Calculated properties

PbGeBr$_{2}$I$_{2}$ (space group No. 10), freestanding sheet, 1 layer
functional: rVV10
calculated energy band gap: 2.00 eV

InGaNSb(11$\bar{2}$0) slab (space group No. 156), 7.7 Å film
functional: RPBE+D3
calculated energy band gap: 0.21 eV

chalcopyrite magnesium silicon arsenide(1 1 0) slab, 4.2 Å film
functional: r2SCAN+rVV10
calculated energy band gap: 1.41 eV
lab value: bulk MgSiAs2 (I-42d): optical gap 1.83 eV (at an unstated temperature)

tin monoxide (SnO) (space group No. 31), freestanding sheet, 2 layers
functional: optB88-vdW
calculated energy band gap: 2.08 eV
lab value: SnO (P4/nmm): optical gap 4.2 eV (nanostructure, 1 layer, electron energy-loss onset)